Simulation summary

| Formula | Symmetry | Theory | Remark | Result | experiment |
|---|---|---|---|---|---|
| NaAlB14 | Imma | r²SCAN | - | computed least direct gap 2.28 eV | - |
| LiCaPO4 | P31c, No. 159 | HSE06 | - | computed least direct gap 6.94 eV; computed band gap with spin-orbit coupling 6.94 eV | - |
| Fr2LiGdAt6 | Fm-3m, No. 225 | HSE06 | - | computed least direct gap 3.36 eV; computed band gap with spin-orbit coupling 2.74 eV | - |
| AuCl | I4_1/amd, No. 141 | HSE06 | - | computed least direct gap 2.14 eV; computed band gap with spin-orbit coupling 1.78 eV; computed least direct gap with spin-orbit coupling 1.78 eV | - |
| Na2Tl3Br5 | C2/m, No. 12 | HSE06 | - | computed least direct gap 3.43 eV; computed band gap with spin-orbit coupling 2.95 eV; computed least direct gap with spin-orbit coupling 3.20 eV | - |
| BaCuOsO6 | C2, No. 5 | r²SCAN | - | computed least direct gap 0.41 eV; computed band gap with spin-orbit coupling 0.28 eV | - |
| C6H2CdN2O4 | P2_1/c, No. 14 | HSE06 | - | computed least direct gap 3.76 eV; computed band gap with spin-orbit coupling 3.62 eV | - |
| Sc2SeSBr2 | Pmm2, No. 25 | HSE06 | - | computed least direct gap 2.68 eV; computed band gap with spin-orbit coupling 2.48 eV | - |
| BaLaON | Pmc2_1, No. 26 | HSE06 | - | computed least direct gap 2.37 eV; computed band gap with spin-orbit coupling 2.11 eV | - |
| K3ErY2O6 | C2/m, No. 12 | HSE06 | 4f levels left out | computed least direct gap 5.74 eV | - |
| NH4VO(PO4)·H2O | P2_1, No. 4 | r2SCAN+U+rVV10 | - | computed least direct gap 2.32 eV | - |
| TlAs4F13 | I-4, No. 82 | HSE06 | - | computed least direct gap 7.04 eV; computed band gap with spin-orbit coupling 6.58 eV; computed least direct gap with spin-orbit coupling 6.78 eV | - |
| CrCmPoO6 | P-31c, No. 163 | HSE06 | - | computed least direct gap 1.69 eV; computed band gap with spin-orbit coupling 1.66 eV | - |
| BaMg2(PO4)2 | P-3, No. 147 | HSE06 | - | computed least direct gap 6.63 eV; computed band gap with spin-orbit coupling 6.63 eV | - |
| BaIn2O4 | P21/c | HSE06 | - | computed least direct gap 2.71 eV; computed band gap with spin-orbit coupling 2.71 eV | band gap = 2.8 eV (monoclinic, powder, diffuse reflectance) |
| Na2RuF6 | P4_2/mnm, No. 136 | HSE06 | - | computed least direct gap 2.67 eV | - |
| C5H5ClN2 | P2_1/c, No. 14 | r2SCAN+rVV10 | - | computed least direct gap 3.06 eV | - |
| BaCrSe2F | P2_1/m, No. 11 | r²SCAN | - | computed least direct gap 1.57 eV | - |
| Cs3YPu2Se6 | C2/m | HSE06 | - | computed least direct gap 2.43 eV | - |
| GeSi | C2/m, No. 12 | HSE06 | - | computed least direct gap 1.59 eV; computed band gap with spin-orbit coupling 1.44 eV | Si0.5Ge0.5 (alloy, amorphous): optical gap = 1.45 eV (film, hydrogenated a-Si,Ge:H, about 50 at.% Ge, glow discharge, Tauc plot) |
| SrFe2(SO3)4 | P2/m | HSE06 | - | computed least direct gap 2.90 eV | - |
| SrAl2O(BO3)2 | R-3c, No. 167 | HSE06 | - | computed least direct gap 6.42 eV; computed band gap with spin-orbit coupling 6.41 eV | - |
| V3OF11 | P1, No. 1 | HSE06 | - | computed least direct gap 2.98 eV | - |
| AgPdO2 | P2/m, No. 10 | HSE06 | - | computed least direct gap 1.80 eV; computed band gap with spin-orbit coupling 1.24 eV | - |
| C8H8CuN6O4 | P21/c | HSE06 | - | computed least direct gap 2.57 eV | - |
| Ca7HfN6 | Ibam, No. 72 | r²SCAN | - | computed least direct gap 1.73 eV; computed band gap with spin-orbit coupling 1.58 eV | - |
| Cd3Al2Si3O12 garnet | - | r²SCAN | - | computed least direct gap 3.98 eV | - |
| U2ClF6 | C2/m | HSE06 | - | computed least direct gap 0.26 eV | - |
| La3NSe3 | P2_1/c, No. 14 | HSE06 | - | computed least direct gap 2.17 eV; computed band gap with spin-orbit coupling 2.01 eV | - |
| Cu3GaAl2Se6 | C2, No. 5 | HSE06 | - | computed least direct gap 1.92 eV; computed band gap with spin-orbit coupling 1.90 eV | - |
| Cs3AcPu2S6 | C2/m, No. 12 | HSE06 | - | computed least direct gap 2.86 eV | - |
| BaCu6Ge2S8 | Pbcm, No. 57 | HSE06 | - | computed least direct gap 2.09 eV; computed band gap with spin-orbit coupling 2.07 eV | - |